DFT results

According to PET-OMat-S (machine-learned potential), CaTi2PAs (space group P3m1) (at 4 GPa) has a V/N of 19.7 Å^3/atom. At the SevenNet-l3i5 (machine-learned potential) level, orthorhombic ordered Sn0.25Si0.75O2 (space group Immm) shows a V/N of 9.1 Å^3/atom. According to MACE-MPA-0 (machine-learned potential), hexagonal ReRu9 (space group P-6m2) has a V/N of 14.0 Å^3/atom. According to DFT (PBE), cubic Mg15Pr6Fe8C (space group Fm-3m) has a V/N of 21.2 Å^3/atom. Experiment gives unstrained WS2 (P63/mmc) a volume of 17.68 Å³/atom (diffraction). At the PBE+D3(BJ) level, hexagonal WS2 (space group P6_3/mmc) (-1.5% equibiaxial strain in (0001)) shows a V/N of 17.0 Å^3/atom. According to DFT (PBE), monoclinic Li2HfWO6 (space group C2) (uniaxial strain ∥ [001]: -0.8%) has a V/N of 12.5 Å^3/atom. According to DFT (PBE), orthorhombic RuCoNi2Si8 (space group Cmmm) (+1.5% equibiaxial strain in (001)) has a V/N of 13.8 Å^3/atom. According to PBE+D3(BJ), rhombohedral ordered Ga0.5Al0.5As0.5Sb0.5 (space group R3m) has a V/N of 26.2 Å^3/atom. At the MACE-MPA-0+D3(BJ) (machine-learned potential) level, orthorhombic ordered ZrNCl0.5Br0.5 (space group Pmm2) (+1.6% equibiaxial strain in (001)) shows a V/N of 20.9 Å^3/atom. According to PBE+U, orthorhombic RbMn2F5 (space group Imma) has a V/N of 17.7 Å^3/atom. According to PBE+U, NiFeGaO4 (space group Imma) has a V/N of 10.7 Å^3/atom. According to DFT (r2SCAN), orthorhombic ordered SrHf0.5Ti0.5O3 (space group Pmm2) (-3% equibiaxial strain in (001)) has a V/N of 12.7 Å^3/atom. At the MACE-MPA-0 (machine-learned potential) level, rhombohedral NbSn3S8 (space group R-3m) shows a V/N of 23.7 Å^3/atom. According to DFT (PBE), rhombohedral KGdSeTe (space group R3m) has a V/N of 33.4 Å^3/atom. At the DFT (PBEsol) level, tetragonal ordered Sn0.5Ge0.25Si0.25 (space group P-4m2) (3 GPa) shows a V/N of 26.4 Å^3/atom. According to SevenNet-0 (machine-learned potential), rhombohedral InAlSe3 (space group R-3) has a V/N of 23.9 Å^3/atom. According to DFT (PBEsol), ZrCo6Si6 (space group P6/mmm) has a V/N of 11.8 Å^3/atom. When Ag (Fm-3m) is measured, the volume is 17.06 Å³/atom (diffraction). At the DFT (PBE) level, cubic Ag (space group Fm-3m) shows a V/N of 17.8 Å^3/atom. In the lab, TiSi2 (Fddd) shows a volume of 14.14 Å³/atom (diffraction). At the DFT (LDA) level, cubic TiSi2 (space group Fm-3m) shows a V/N of 16.6 Å^3/atom. According to PET-OMat-S+D3(BJ) (machine-learned potential), monoclinic ordered Sc0.75Al0.25N (space group C2/m) has a V/N of 10.6 Å^3/atom. According to PET-OMAD-S (machine-learned potential), rhombohedral ScZnAlO4 (space group R3m) (+1% equibiaxial strain in (0001)) has a V/N of 10.9 Å^3/atom. In experiments on NaH (Fm-3m), the volume is 14.53 Å³/atom (diffraction). According to DFT (LDA), NaCl-type NaH has a V/N of 12.7 Å^3/atom. In the lab, unstrained Al4C3 (R-3m) shows a volume of 11.42 Å³/atom (diffraction). According to DFT (PBEsol), rhombohedral Al4C3 (+3.6% equibiaxial strain in (11-20)) has a V/N of 12.3 Å^3/atom. According to DFT (r2SCAN), monoclinic SrZn2N2 (space group P2/m) has a V/N of 14.9 Å^3/atom. At the DFT (PBEsol) level, rhombohedral ordered Sc0.8Al0.2N (space group R-3m) shows a V/N of 10.6 Å^3/atom. According to PET-OMat-S (machine-learned potential), trigonal TiNb3Cu6Al2 (space group P-3m1) has a V/N of 14.5 Å^3/atom. At the DFT (r2SCAN) level, monoclinic ordered Cd0.25Hg0.25Zn0.5S (space group Cm) shows a V/N of 22.5 Å^3/atom. Experiment gives Ag5Pb2O6 (P-31m) a volume of 15.03 Å³/atom (diffraction). According to DFT (r2SCAN), Ag5Pb2O6 (space group P-31m) has a V/N of 15.3 Å^3/atom. Measurements on IrSi (Pnma) at ambient pressure find a volume of 13.99 Å³/atom (diffraction). At the DFT (PBEsol) level, cubic IrSi (space group F-43m) (12 GPa) shows a V/N of 17.4 Å^3/atom. At the DFT (PBE) level, Ruddlesden-Popper Sr2HfO4 (space group I4/mmm) shows a V/N of 15.7 Å^3/atom. According to DFT (r2SCAN), orthorhombic Si2GeO6 (space group C222) (5 GPa) has a V/N of 14.0 Å^3/atom. At the PBE+D3(BJ) level, hexagonal ordered W0.5Mo0.5SeTe (space group P-6m2) shows a V/N of 21.9 Å^3/atom.